## orthorhombic K2MnO4 (potassium manganate(VI)) [Pnma], double counting: following, bands: pbesol, kelvin: 600
PBEsol+DMFT at 600 K, paramagnetic results
Eg (DMFT, paramagnetic): 0.0 eV
maximum persistent local magnetic moment along one axis in the paramagnetic state (DMFT): 0.97 μB
largest DMFT instantaneous on-site magnetic moment (z component): 1.91 μB

## hexagonal MoCrRh6 [P-6m2], double counting: fixed, bands: r2scan, kelvin: 600
r²SCAN+DMFT at 600 K with a fixed double counting, paramagnetic results
Eg (DMFT, paramagnetic): 0.0 eV
DMFT mass renormalization: 1.48
Sommerfeld coefficient γ per formula unit from DMFT: 26.1 mJ/(mol K²)
long-lived local magnetic moment (DMFT): 1.17 μB
DMFT local moment μ_loc (instantaneous): 2.45 μB

## cubic KBaNbMoO6 [P-43m], double counting: following, bands: r2scan, kelvin: 600
r²SCAN+DMFT at 600 K, paramagnetic results
Eg (DMFT, paramagnetic): 0.0 eV
maximum persistent local magnetic moment along one axis in the paramagnetic state (DMFT): 1.32 μB
largest DMFT instantaneous on-site magnetic moment (z component): 1.98 μB

## orthorhombic SrFe5P3 [Cmcm], double counting: fixed, bands: r2scan, kelvin: 600
r²SCAN+DMFT at 600 K with a fixed double counting, paramagnetic results
Eg (DMFT, paramagnetic): 0.0 eV
maximum persistent local magnetic moment along one axis in the paramagnetic state (DMFT): 1.35 μB
largest DMFT instantaneous on-site magnetic moment (z component): 2.09 μB

## hexagonal Na2NbSe3 [P63/mcm], double counting: following, kelvin: 600
r²SCAN+DMFT at 600 K, paramagnetic results
Eg (DMFT, paramagnetic): 0.0 eV
maximum persistent local magnetic moment along one axis in the paramagnetic state (DMFT): 0.67 μB
largest DMFT instantaneous on-site magnetic moment (z component): 1.71 μB

## tetragonal NbMoMnB2 [P4/mbm], double counting: fixed, kelvin: 600
PBEsol+DMFT at 600 K with a fixed double counting, paramagnetic results
Eg (DMFT, paramagnetic): 0.0 eV
long-lived local magnetic moment (DMFT): 1.80 μB
DMFT local moment μ_loc (instantaneous): 2.53 μB

## tetragonal SrLaFe4Si4 [P4/mmm], double counting: fixed, bands: pbesol, kelvin: 600
PBEsol+DMFT at 600 K with a fixed double counting, paramagnetic results
Eg (DMFT, paramagnetic): 0.0 eV
DMFT mass renormalization: 1.90
Sommerfeld coefficient γ per formula unit from DMFT: 59.8 mJ/(mol K²)
maximum persistent local magnetic moment along one axis in the paramagnetic state (DMFT): 0.81 μB
largest DMFT instantaneous on-site magnetic moment (z component): 1.93 μB

## orthorhombic La2Co3NiB4 [C222], double counting: fixed, bands: pbesol, kelvin: 600
PBEsol+DMFT at 600 K with a fixed double counting, paramagnetic results
Eg (DMFT, paramagnetic): 0.0 eV
DMFT mass renormalization: 1.14
Sommerfeld coefficient γ per formula unit from DMFT: 10.6 mJ/(mol K²)
maximum persistent local magnetic moment along one axis in the paramagnetic state (DMFT): 0.07 μB
largest DMFT instantaneous on-site magnetic moment (z component): 1.42 μB

## orthorhombic FeNiSbAs [Pmn21], double counting: fixed, bands: r2scan, kelvin: 600
r²SCAN+DMFT at 600 K with a fixed double counting, paramagnetic results
Eg (DMFT, paramagnetic): 0.0 eV
maximum persistent local magnetic moment along one axis in the paramagnetic state (DMFT): 0.61 μB
largest DMFT instantaneous on-site magnetic moment (z component): 1.79 μB

## orthorhombic RuOs3O8 [Immm], double counting: following, bands: r2scan, kelvin: 600
r²SCAN+DMFT at 600 K, paramagnetic results
Eg (DMFT, paramagnetic): 0.0 eV
DMFT mass renormalization: 1.04
Sommerfeld coefficient γ per formula unit from DMFT: 17.5 mJ/(mol K²)
maximum persistent local magnetic moment along one axis in the paramagnetic state (DMFT): 0.14 μB
largest DMFT instantaneous on-site magnetic moment (z component): 1.28 μB

## A15 V3Pt, double counting: fixed, bands: r2scan, kelvin: 600
r²SCAN+DMFT at 600 K with a fixed double counting, paramagnetic results
Eg (DMFT, paramagnetic): 0.0 eV
DMFT mass renormalization: 1.30
Sommerfeld coefficient γ per formula unit from DMFT: 18.9 mJ/(mol K²)
maximum persistent local magnetic moment along one axis in the paramagnetic state (DMFT): 0.20 μB
largest DMFT instantaneous on-site magnetic moment (z component): 1.85 μB
measured: V3Pt (Pm-3n): band gap = 0 eV (a metal, no gap)

## orthorhombic CaY2CrFe2C6 [Amm2], double counting: fixed, bands: r2scan, kelvin: 600
r²SCAN+DMFT at 600 K with a fixed double counting, paramagnetic results
Eg (DMFT, paramagnetic): 0.0 eV
maximum persistent local magnetic moment along one axis in the paramagnetic state (DMFT): 1.00 μB
largest DMFT instantaneous on-site magnetic moment (z component): 2.17 μB